Calculations on monoclinic Sm₂MnScO₆ (P2₁/c) with r2SCAN+U (remark: 4f moments left out) yield a site magnetic moment (max.) of 3.32 μ_B, a saturation magnetic polarisation Js of 0.00 T and an energy change from FM to the most stable non-FM ordering of -1 meV per magnetic atom.
With r2SCAN, we obtain for monoclinic iron thiochromite (C2/m) (remark: the magnetic order is undecided) a site magnetic moment (max.) of 3.35 μ_B, a saturation magnetic polarisation Js of 0.20 T and an energy change from FM to the most stable non-FM ordering of -66 meV per magnetic atom. As measured, FeCr2S4 (Fd-3m) has an ordered moment of 4.2 μB (powder, for Fe, neutron diffraction). As measured, FeCr2S4 (normal spinel, Fd-3m) has a saturation moment per atom of 0.2686 μB (single crystal, 4.2 K, SQUID magnetometry).